Calculated properties

| Compound | System | Functional | Volume [Å³ per atom] | expt. |
|---|---|---|---|---|
| zincblende CdSe | uniaxial strain ∥ [111]: +2.25% | DFT-PBEsol | 28.2 | unstrained CdSe (P63mc): volume = 28.05 Å³/atom (diffraction) |